Q: What does DFT (r2SCAN) give for tetragonal ZnMgS2 (I-42d)?
A: The volume per atom is 21.1 Å3/atom.

Task: estimate the DFT (r2SCAN) result for Sr4La5In5Ta2O24 (P-1).
Answer: volume per atom 14.2 Å3/atom

Task: estimate the hybrid DFT (HSE06) result for orthorhombic Cu2SrO4 (Pbcm).
Answer: volume per atom 13.0 Å3/atom

Q: What does DFT (r2SCAN) give for HfTiSiS2 (P4/nmm)?
A: The volume per atom is 16.6 Å3/atom.

Q: What does DFT (r2SCAN) give for tetragonal Mg4Sc4La6CaBaGe8H6 (P4mm)?
A: The volume per atom is 20.9 Å3/atom.

Task: estimate the r²SCAN+rVV10 result for orthorhombic Sn2YLuBaSe (Pmmn).
Answer: volume per atom 29.2 Å3/atom

Task: estimate the DFT (r2SCAN) result for Hf5Ta2C6O2 (P-3m1).
Answer: volume per atom 12.5 Å3/atom

Q: What does DFT (r2SCAN) give for Tc9Al8Ge10 (I4mm)?
A: The volume per atom is 14.2 Å3/atom.

Task: estimate the DFT (r2SCAN) result for rhombohedral Ta7Hf9N24 (R3).
Answer: volume per atom 12.2 Å3/atom

Task: estimate the hybrid DFT (HSE06) result for orthorhombic Al2AgPS6 (Fdd2).
Answer: volume per atom 22.8 Å3/atom

Task: estimate the hybrid DFT (HSE06) result for La7Ti8Sb8AsO48 (P3).
Answer: volume per atom 13.6 Å3/atom

Q: What does r²SCAN+rVV10 give for cubic BiK3Te3 (P213)?
A: The volume per atom is 38.7 Å3/atom.
Experiment gives it a volume of 39.82 Å³/atom (diffraction).